{"compound": "Zn2BeO3", "space_group": "Imm2", "system": "(132) surface", "method": "r²SCAN", "surface formation energy [J/m²]": 1.17}
{"compound": "Fe₈Co₂Si", "space_group": "C2/m", "method": "r²SCAN", "maximum magnetic moment on an individual atom [Bohr magnetons]": 2.83, "magnetisation μ0M [T]": 2.23, "absolute value of the spin polarization at EF [%]": 22, "E(lowest non-FM order) − E(FM) [meV per magnetic atom]": 72}
{"compound": "Cu₆MoO₈", "space_group": "Pm3̄", "system": "(211) surface plane", "method": "r²SCAN", "surface formation energy [J/m²]": 0.84}
{"compound": "Ba₄BiAsO", "space_group": "I4mm", "method": "r2SCAN+rVV10", "net magnetic moment μ [Bohr magnetons per atom]": 0.00}
{"compound": "LuSi2", "space_group": "Cmcm", "method": "r2SCAN, from the optical spectrum", "conduction-electron plasma energy [eV]": 5.47}
{"compound": "Y₅Si₂Sb₂", "space_group": "Cmce", "method": "r²SCAN", "net magnetic moment μ [Bohr magnetons per atom]": 0.00}
{"compound": "Sr₂RhO₄", "space_group": "I4/mmm", "method": "r²SCAN", "remark": "the magnetic order is undecided", "net magnetic moment μ [Bohr magnetons per atom]": 0.16}
{"compound": "Zn₂InSbN₄", "space_group": "Pmn2₁", "system": "temperature: 300, mass of: Zn, mass: 24.3", "method": "Boltzmann equation in the hybrid HSE06, with Zn's mass set to 24.3", "off-diagonal share of the phonon thermal conductivity at room temperature in an HSE06 BTE calculation with the mass of one atomic species changed [%]": 0.30, "four-phonon scattering fraction for heat-carrying phonons at room temperature (BTE, HSE06, one element's mass changed) [%]": 4.3, "MFP above which phonons carry half of the heat at room temperature (HSE06 Boltzmann transport, mass of one element altered) [nm]": 334.1, "a-axis lattice thermal conductivity at room temperature (BTE, HSE06, atomic mass of one element modified) [W m-1 K-1]": 55.99, "κL along b at room temperature (BTE, HSE06, one element's mass modified) [W m-1 K-1]": 36.97, "c-axis κL at room temperature (HSE06, phonon BTE, one element's mass modified) [W m-1 K-1]": 43.92}
{"compound": "Tc₂N", "space_group": "P6₃/mmc", "method": "G0W0 from r2SCAN", "G0W0 electron lifetime at 2 eV [fs]": 5.8, "single-shot GW inelastic MFP of excited electrons at 2 eV [nm]": 1.7, "single-shot GW inelastic MFP of excited electrons at 5 eV [nm]": 1.3, "τh at 2 eV (G₀W₀) [fs]": 11.4, "inelastic scattering length of holes at 2 eV in the G0W0 approximation [nm]": 4.03}
{"compound": "AlF₃", "space_group": "P4/nmm", "method": "r²SCAN", "incompressibility [GPa]": 118, "experimental value": "AlF3 (R-3c): bulk modulus 53.06 GPa (powder, 295 K, diamond-anvil X-ray diffraction)"}
{"compound": "Fe7Pd6", "space_group": "Pbam", "method": "r²SCAN", "average volume per atom [Å³ per atom]": 13.5}
{"compound": "Ti₃V₂O₉", "space_group": "C2/c", "method": "Boltzmann equation in r2SCAN+U", "remark": "without scattering by spins", "lattice thermal conductivity anisotropy κ_max/κ_min at room temperature (r2SCAN+U, BTE)": 1.08, "minimum over directions of the lattice thermal conductivity κl at room temperature from Boltzmann transport using r2SCAN with a Hubbard U correction [W m-1 K-1]": 6.43, "Tr(κph)/3 at room temperature from the phonon Boltzmann equation at the r2SCAN+U level [W m-1 K-1]": 6.65, "κl,avg at room temperature and grain size d = 50 nm from r²SCAN+U [W m-1 K-1]": 4.0}
{"compound": "ScNbNi₂Pb₂", "space_group": "R3m", "method": "r2SCAN's bands fitted to HSE06's (with spin-orbit coupling)", "Eg used (HSE06+SOC) [eV]": 0.47}
{"compound": "Ca₆HfS₈", "space_group": "Fm3̄m", "method": "r²SCAN", "r2SCAN phonon thermal conductivity in the a direction at room temperature from Boltzmann transport theory [W m-1 K-1]": 5.46, "lattice thermal cond. κ_latt ∥ b (T = 300 K, r2SCAN, Boltzmann eq.) [W m-1 K-1]": 5.46, "c-axis κ_lat at room temperature from first-principles Boltzmann transport (r²SCAN) [W m-1 K-1]": 5.46, "mean free path above which phonons carry half of the heat at room temperature (Boltzmann transport, r²SCAN) [nm]": 26.5, "isotopically pure average lattice thermal conductivity at room temperature (r2SCAN, BTE) [W m-1 K-1]": 5.56, "four-phonon (4ph) share of scattering among the phonons responsible for heat transport at room temperature from the Peierls–Boltzmann equation in r2SCAN [%]": 6.3}
{"compound": "Cu₂SiO₃", "space_group": "Cmc2₁", "system": "temperature: 300", "method": "HSE", "highest principal lattice thermal conductivity at room temperature from the Peierls–Boltzmann equation with the HSE06 hybrid functional [W m-1 K-1]": 4.83, "mean phonon thermal conductivity κph at room temperature for isotopically pure material (Boltzmann transport, HSE06) [W m-1 K-1]": 3.58, "Γ_4ph/Γ_total of heat-carrying modes (300 K, BTE, HSE06) [%]": 22.1, "phonon mean free path at 50% cumulative lattice thermal conductivity at room temperature (BTE, HSE06) [nm]": 6.1, "300 K lattice thermal conductivity (LTC) along a from the Peierls–Boltzmann equation using HSE06 [W m-1 K-1]": 4.83, "lattice thermal conductivity along the b axis at room temperature from the Boltzmann transport equation with HSE06 [W m-1 K-1]": 2.57}
{"compound": "orthorhombic La₂TiO₅", "method": "HSE", "ΔEf [eV atom⁻¹]": -3.54}
{"compound": "Ca3Sc2Ge3O12", "space_group": "Ia-3d", "method": "HSE", "computed smallest direct band-gap energy Eg,dir [eV]": 5.54}
{"compound": "ScZr₃N₄", "space_group": "Pm3̄m", "method": "GGA-PBEsol", "calculated density [g/cm^3]": 6.69, "E_compound − E_competing phases [meV per atom]": 0, "Fermi-level density of states [per eV per atom]": 0.28}
{"compound": "Sc₆SbO₁₂", "space_group": "R3̄", "system": "(0001) surface plane", "method": "r²SCAN", "surface formation energy [J/m²]": 0.88}
{"compound": "Magnéli phase V5O9", "space_group": "P-1", "method": "r²SCAN", "average volume per atom [Å³ per atom]": 10.0, "experimental value": "volume 9.99 Å³/atom (diffraction)"}
{"compound": "Li₅InS₄", "space_group": "Pmmn", "method": "strained cells' levels (r2SCAN, without spin-orbit coupling)", "CBM deformation potential E_def [eV]": 1.0}
{"compound": "rhombohedral BiFeO₃", "method": "HSE06, on the structure from r2SCAN+U", "optical dielectric constant": 6.31}
{"compound": "Pd₁₆B₃", "space_group": "C2/c", "method": "Meep, on r2SCAN", "ER of the wire-grid polarizer (WGP) at 365 nm [dB]": 21.7, "wire-grid polarizer transmittance at 365 nm [%]": 65}
{"compound": "YPt₇Al₂", "space_group": "I4/mmm", "system": "(114) surface plane", "method": "r2SCAN+rVV10", "surface formation energy [J/m²]": 2.04}